First-principles data

With GGA-PBEsol, we obtain for ordered AlAs0.5Sb0.5 (Pmn2_1) (remark: doubtful) an atomic volume of 25.9 Å³/atom.
With HSEsol, we obtain for a sheet of Ti3SnSe8 (+1% biaxial strain in its plane) (remark: doubtful: the run may have ended in a false, metastable or unconverged electronic or spin state) a theoretical smallest direct gap of 0.201 eV.
With SevenNet-l3i5 (machine-learned potential), we obtain for AuCu2Sn (P-6m2) an atomic volume of 18.2 Å³/atom.
In experiments on MoS2 (P-3m1), a = 3.19, c = 5.945 Å (single crystal, 293 K, single-crystal X-ray diffraction). In experiments on MoS2 (molybdenite, P63/mmc), the density is 5.06 g/cm³. With rev-vdW-DF2, we obtain for 1T-moly disulfide a theoretical density of 5.027 g cm⁻³, a mean distance to the closest neighbouring atom of 2.426 Å, a unit-cell parameter a of 3.190 Å, a cell length c of 6.000 Å and a ⟨d_NN⟩ (S site, 3-fold coordination) of 2.426 Å.